{"formula": "PdNiGeSi", "sg": "Pmn21", "case": "point defect Ga(Si), substitution level 1/8", "xc": "PBE", "unit-cell edge length a [Å]": 3.453, "b-axis lattice constant [Å]": 5.561, "lattice parameter c [Å]": 6.057, "mean distance between the dopant and its 8 nearest neighbours [Å]": 2.614, "atomic volume change ΔΩ/Ω_0 [%]": 0.502}
{"formula": "RuO2", "sg": "P42/mnm", "xc": "PBEsol", "unit-cell edge length a [Å]": 4.469, "lattice parameter c [Å]": 3.093, "D_calc [g/cm³]": 7.155, "mean nearest-neighbour distance [Å]": 1.934, "closest atom–atom distance [Å]": 1.934, "observed": "a = 4.51, c = 3.11 Å (tetragonal), density = 6970 kg/m³, or 6.97 g/cm³ (tetragonal, 298 K)"}
{"formula": "WVO4", "sg": "Cmmm", "xc": "LDA", "unit-cell edge length a [Å]": 6.608, "b-axis lattice constant [Å]": 6.749, "lattice parameter c [Å]": 2.718, "D_calc [g/cm³]": 8.186, "mean nearest-neighbour distance [Å]": 1.917, "closest atom–atom distance [Å]": 1.904}
{"formula": "indium phosphide", "xc": "LDA", "unit-cell edge length a [Å]": 5.833, "observed": "a = 5.869 Å (sphalerite, 298 K)"}
{"formula": "AlBN2", "sg": "Pm", "xc": "PBEsol", "unit-cell edge length a [Å]": 3.128, "b-axis lattice constant [Å]": 2.783, "lattice parameter c [Å]": 4.418}
{"formula": "SrCu2Sb2", "sg": "P4/nmm", "case": "point defect Cd(Sb) (5-fold site), 25% Cd-doped", "xc": "r2SCAN", "unit-cell edge length a [Å]": 4.629, "lattice parameter c [Å]": 10.50, "mean distance between the dopant and its 5 nearest neighbours [Å]": 2.673, "atomic volume change ΔΩ/Ω_0 [%]": 0.107}
{"formula": "Hf4CN3", "sg": "R-3m", "xc": "PBEsol", "unit-cell edge length a [Å]": 3.198, "lattice parameter c [Å]": 31.32, "D_calc [g/cm³]": 13.79, "mean nearest-neighbour distance [Å]": 2.250, "closest atom–atom distance [Å]": 2.247}
{"formula": "HfZrGe2O8", "sg": "I-4", "case": "point defect Si(Ge) (site 2 of 2), substitution level 1/4", "xc": "PBE", "unit-cell edge length a [Å]": 4.866, "lattice parameter c [Å]": 10.63, "mean distance between the dopant and its 4 nearest neighbours [Å]": 1.682, "atomic volume change ΔΩ/Ω_0 [%]": -1.547}
{"formula": "FePb2TaO6", "sg": "Fm-3m", "xc": "PBEsol", "unit-cell edge length a [Å]": 7.978}
{"formula": "VTaC2", "sg": "P4/mmm", "case": "W substituting for Ta, 1 in 8", "xc": "r2SCAN", "unit-cell edge length a [Å]": 3.062, "lattice parameter c [Å]": 4.316, "mean distance between the dopant and its 6 nearest neighbours [Å]": 2.151, "atomic volume change ΔΩ/Ω_0 [%]": -0.578}
{"formula": "Nb2WMoS8", "sg": "P-6m2", "case": "point defect Br(S) (site 1 of 4), substitution level 1/24", "xc": "rev-vdW-DF2", "unit-cell edge length a [Å]": 3.246, "lattice parameter c [Å]": 24.60, "mean distance between the dopant and its 3 nearest neighbours [Å]": 2.650, "atomic volume change ΔΩ/Ω_0 [%]": 0.935}
{"formula": "Cu2AgSn", "sg": "Fm-3m", "xc": "r2SCAN", "unit-cell edge length a [Å]": 6.300, "D_calc [g/cm³]": 9.393, "mean nearest-neighbour distance [Å]": 2.728, "mean separation ⟨d⟩ between copper and its 8 closest neighbors [Å]": 2.728}
{"formula": "InGa3Se3S", "sg": "P3m1", "case": "point defect Cd(Ga) (site 1 of 3), 8.33% Cd-doped", "xc": "PBE+D3(BJ)", "unit-cell edge length a [Å]": 3.824, "lattice parameter c [Å]": 15.73, "mean distance between the dopant and its 4 nearest neighbours [Å]": 2.594, "atomic volume change ΔΩ/Ω_0 [%]": 0.471}
{"formula": "Ti2TaAlC2", "sg": "P63/mmc", "case": "point defect Mg(Ti), 8.33% Mg-doped", "xc": "PBEsol", "unit-cell edge length a [Å]": 3.093, "lattice parameter c [Å]": 18.65, "mean distance between the dopant and its 3 nearest neighbours [Å]": 2.235, "atomic volume change ΔΩ/Ω_0 [%]": 0.905}
{"formula": "YSc6N7", "sg": "R-3m", "xc": "r2SCAN", "unit-cell edge length a [Å]": 3.230, "lattice parameter c [Å]": 55.38}
{"formula": "ordered Mg0.75Zn0.25O", "sg": "R-3m", "xc": "PBEsol", "unit-cell edge length a [Å]": 2.992, "lattice parameter c [Å]": 29.22}
{"formula": "HfZr2CN2", "sg": "Imm2", "xc": "PBE", "unit-cell edge length a [Å]": 3.264, "b-axis lattice constant [Å]": 4.608, "lattice parameter c [Å]": 9.810, "D_calc [g/cm³]": 9.024, "mean nearest-neighbour distance [Å]": 2.294, "closest atom–atom distance [Å]": 2.275}
{"formula": "Bi5SbSe3Te3", "sg": "P3m1", "xc": "r²SCAN+rVV10", "unit-cell edge length a [Å]": 4.299, "lattice parameter c [Å]": 24.00}
{"formula": "Ga4Al2N3P3", "sg": "P3m1", "xc": "PBEsol", "unit-cell edge length a [Å]": 3.501, "lattice parameter c [Å]": 17.34}
{"formula": "RbBSe3", "sg": "P21/c", "xc": "r2SCAN", "unit-cell edge length a [Å]": 7.358, "b-axis lattice constant [Å]": 12.50, "lattice parameter c [Å]": 6.224, "D_calc [g/cm³]": 3.994, "mean nearest-neighbour distance [Å]": 2.354, "angle between the a and c axes of the conventional cell [°]": 104.6, "observed": "a = 7.279, b = 12.385, c = 6.169 Å (X-ray diffraction, on the paper's own axes)"}
{"formula": "Nb2CSn MAX phase", "case": "point defect Cl(C), substitution level 1/8", "xc": "r2SCAN", "unit-cell edge length a [Å]": 3.308, "lattice parameter c [Å]": 13.73, "mean distance between the dopant and its 6 nearest neighbours [Å]": 2.392, "atomic volume change ΔΩ/Ω_0 [%]": 2.252}
{"formula": "titanium dioxide-II", "sg": "Pbcn", "xc": "r2SCAN", "unit-cell edge length a [Å]": 4.549, "b-axis lattice constant [Å]": 5.516, "lattice parameter c [Å]": 4.910, "D_calc [g/cm³]": 4.306, "mean nearest-neighbour distance [Å]": 1.881, "closest atom–atom distance [Å]": 1.881, "observed": "a = 4.531, b = 5.501, c = 4.906 Å (powder, on the paper's own axes), density = 4.39 g/cm³ (srilankite)"}
{"formula": "RuPtCu2Al4", "sg": "Cmm2", "case": "point defect Fe(Al) (site 1 of 3), 25% Fe-doped", "xc": "PBE", "unit-cell edge length a [Å]": 5.070, "b-axis lattice constant [Å]": 8.248, "lattice parameter c [Å]": 5.206, "mean distance between the dopant and its 12 nearest neighbours [Å]": 2.703, "atomic volume change ΔΩ/Ω_0 [%]": -1.197}
{"formula": "Y3Si2I", "sg": "P-3m1", "xc": "PBEsol", "unit-cell edge length a [Å]": 4.136, "lattice parameter c [Å]": 10.61, "D_calc [g/cm³]": 4.749, "mean nearest-neighbour distance [Å]": 2.879, "closest atom–atom distance [Å]": 2.774}